How well do first-principles methods describe Cs3BP2 (C2/c)?

Volume
- lab: 36.78 Å³/atom (diffraction)
- calculated, r²SCAN: 37.31 Å³/atom
- calculated, GGA-PBE: 38.02 Å³/atom
- calculated, PET-OMat-S (machine-learned potential): 38.27 Å³/atom
- calculated, HSEsol: 35.52 Å³/atom
- calculated, r²SCAN+rVV10: 36.02 Å³/atom
- calculated, HSE06+D3: 34.53 Å³/atom
- calculated, GGA-PBEsol: 35.28 Å³/atom